First-principles data

Calculations on an ultrathin sheet of CdZnBr<sub>4</sub> with HSE06 yield an electron affinity χ of 3.12 eV.

With PBEsol, we obtain for PdNiGe<sub>2</sub> (space group #31) (+2.25% biaxial strain in the (001) plane) a V/N of 14.8 Å³/atom.

Calculations on YPb<sub>2</sub>TaO<sub>6</sub> (space group #38) with PET-OMAD-S (machine-learned potential) (remark: without LO-TO splitting) yield a maximum zone-center phonon frequency (no LO-TO splitting) of 767 cm⁻¹.

With PET-OMAD-S+D3(BJ) (machine-learned potential), we obtain for ZnSnN<sub>2</sub> (space group #156) a wavenumber of the lowest-lying optical phonon at the Brillouin zone centre (negative if imaginary) of 86.91 cm⁻¹.

With HSE06, we obtain for BiScO3 (space group R3m) (on the lattice of BiRuO3) a calculated min. direct gap of 4.282 eV.

Calculations on C<sub>5</sub>HfN<sub>8</sub> (space group #82) with PBE (remark: doubtful) yield an electron band mass of 2.25 m0.

Calculations on RuRh (space group P2/m) (+1.5% biaxial strain in the (010) plane) with rev-vdW-DF2 yield a density of states at the Fermi level of 1.155 states/eV per atom.

With PBEsol, we obtain for TiSi<sub>2</sub>O<sub>6</sub> (space group #21) (on the lattice of GeSi2O6) (remark: doubtful) a calculated band gap of 4.47 eV.

Calculations on PdNiSi<sub>2</sub> (space group #31) (-2% biaxial strain in the (100) plane) with PBE yield an a-axis lattice constant of 3.501 angstrom, a lattice constant b of 5.326 angstrom, a unit-cell edge length c of 5.802 angstrom, a crystallographic density D<sub>x</sub> of 6.794 g/cm^3, an average nearest-neighbor distance of 2.349 angstrom and a minimum first-shell distance around Ni of 2.354 angstrom.

Calculations on In<sub>3</sub>GaSe<sub>4</sub> (space group #156) with PBE+D3(BJ) (remark: without LO-TO splitting) yield a maximum zone-center phonon frequency (no LO-TO splitting) of 257 cm⁻¹.

With HSEsol, we obtain for cubic Ba2BiTaO6 (space group Fm-3m) (+1% biaxial strain in the (110) plane) a calculated min. direct gap of 3.594 eV. In the lab, Ba2BiTaO6 (R-3) shows a band gap of 3.2 eV (film, 40 nm, optical absorption).

Calculations on MgCdZnO<sub>3</sub> (space group #156) (+2% biaxial strain in the (11-20) plane, other dimensions held) with PBEsol yield an electron band mass of 0.18 m0.

Calculations on SnPbSeTe (space group #6) with PBEsol yield a crystallographic density D<sub>x</sub> of 7.282 g/cm^3, an average nearest-neighbor distance of 2.951 angstrom, an a-axis lattice constant of 4.382 angstrom, a lattice constant b of 4.383 angstrom, a unit-cell edge length c of 6.321 angstrom and a conventional-cell β of 90.02 degrees.

Calculations on CdI2-type VCl<sub>2</sub> with r²SCAN+rVV10 (remark: not the ground state) yield a largest single-site spin moment (m<sub>max</sub>) of 2.510 Bohr magnetons.

Calculations on NbP (space group I41md) (-2% biaxial strain in the (001) plane) with MS2 yield an E<sub>strained</sub> − E<sub>unstrained</sub> of 15.43 meV per atom and a ⟨σ<sub>∥</sub>⟩ (tension positive) of -7.713 GPa.

Calculations on CaRuO<sub>3</sub> (space group #140) with r²SCAN yield a crystallographic density D<sub>x</sub> of 5.465 g/cm^3, an average nearest-neighbor distance of 2.064 angstrom, an a-axis lattice constant of 5.391 angstrom, a unit-cell edge length c of 7.911 angstrom and a ⟨d⟩ from the Ca site to its 12 NNs of 2.747 angstrom.

With PBE+D3(BJ), we obtain for In<sub>3</sub>GaAs<sub>2</sub>Sb<sub>2</sub> (space group #160) (remark: doubtful: it includes the strain energy of another functional's geometry) a formation energy of -0.10 eV atom⁻¹.

Calculations on MgMn<sub>2</sub>O<sub>4</sub> (space group #36) with vdW-DF-C09 yield a V/N of 9.5 Å³/atom. In the lab, MgMn2O4 (I41/amd) shows a volume of 10.88 Å³/atom (diffraction).

With PBE+D3(BJ), we obtain for TiAsCl (space group #156) (+1% biaxial strain in the (0001) plane) (remark: without LO-TO splitting) a maximum zone-center phonon frequency (no LO-TO splitting) of 317 cm⁻¹.

Calculations on Cs<sub>2</sub>Rb<sub>2</sub>Cl<sub>3</sub>Br (space group #99) (+0.8% biaxial strain in the (100) plane) with PBE+D4 yield a V/N of 35.6 Å³/atom.

Calculations on K2Co2B2O7 (space group P-31c) with PBE+U yield a formation energy of -2.06 eV atom⁻¹.

With PET-OMat-S+D3(BJ) (machine-learned potential), we obtain for Zn2SeTe (space group P3m1) a bulk modulus K of 54 GPa.

Calculations on Ba3HfZr2O9 (space group P4/mmm) with MACE-MPA-0 (machine-learned potential) yield a V/N of 15.2 Å³/atom.

With LAK, we obtain for HfW<sub>3</sub>O<sub>8</sub> (space group #12) (remark: doubtful: it includes the strain energy of another functional's geometry) a formation energy of -2.36 eV atom⁻¹.

With LDA, we obtain for FeAg3 (space group Pm-3m) (remark: not the ground state) a density of states N(E) averaged over approximately E<sub>F</sub> ± 0.2 eV of 1.881 states/eV per atom, a ⟨v<sub>F</sub>⟩ of 1.766 10⁵ m/s, a spin polarization near the Fermi level of -81.70 % and a largest single-site spin moment (m<sub>max</sub>) of 3.020 Bohr magnetons.

With PBEsol, we obtain for Pb<sub>2</sub>SnTiO<sub>6</sub> (space group #123) (at 3 GPa) an a-axis lattice constant of 3.988 angstrom, a unit-cell edge length c of 7.925 angstrom, a crystallographic density D<sub>x</sub> of 8.920 g/cm^3, an average nearest-neighbor distance of 2.121 angstrom, a minimum first-shell distance around Pb of 2.756 angstrom and a longest Pb–neighbour distance in the first coordination sphere of 2.867 angstrom.

Calculations on Sr<sub>2</sub>Pd<sub>2</sub>Zn (space group #15) with r²SCAN yield a formation energy of -0.61 eV atom⁻¹.

Calculations on hexagonal Na<sub>3</sub>Sb (+3% uniaxial strain along [1-100]) with r²SCAN yield an E<sub>strained</sub> − E<sub>unstrained</sub> of 2.365 meV per atom and a uniaxial stress (+ tensile, − compressive) of 0.931 GPa.

With LDA, we obtain for Ti<sub>2</sub>SSe<sub>3</sub> (space group #164) (P-3m1 order with 25% unlike pairs) (remark: doubtful: it includes the strain energy of another functional's geometry) a formation energy of -1.24 eV atom⁻¹.

Calculations on CaCdGeP<sub>2</sub> (space group #186) (+1% uniaxial strain along [11-20]) with PBE yield an E<sub>strained</sub> − E<sub>unstrained</sub> of 0.572 meV per atom and a uniaxial stress (+ tensile, − compressive) of 0.753 GPa.

Calculations on LaScAl<sub>2</sub>O<sub>6</sub> (space group #225) with PBE (remark: doubtful: it includes the strain energy of another functional's geometry) yield a formation energy of -3.01 eV atom⁻¹.

Calculations on PbZnTe2 (space group P-6m2) with PBE+D3(BJ)+U yield a hole eff. mass (directional harmonic avg.) of 0.443 m0.